Simulation summary

We ran r2SCAN+rVV10 on Pd3NiSi2 in P-4m2 and found that its volume is 14.5 Å³/atom.

When Mg2SSe in No. 122 is calculated with r²SCAN, the volume is 24.4 Å³/atom.

When AlInZnZr in No. 47 is calculated with PET-MAD-S 1.6 (machine-learned potential), the volume is 18.4 Å³/atom.

When Tl12Mn in No. 204 is calculated with r²SCAN, the volume is 29.1 Å³/atom.

When Al4HgIn3Zn4 in No. 107 is calculated with optPBE-vdW, the volume is 20.3 Å³/atom.

We ran r²SCAN on GaAl3InCuSe8 in No. 160 and found that its volume is 22.0 Å³/atom.

We ran HSE06 on Ni2Ge in No. 194 and found that its volume is 11.5 Å³/atom.

We ran LDA on hexagonal WN in No. 187 (+2% biaxial strain in the (10-10) plane) and found that its volume is 10.1 Å³/atom. Experiment gives unstrained WN (P-6m2) a volume of 10.23 Å³/atom (diffraction).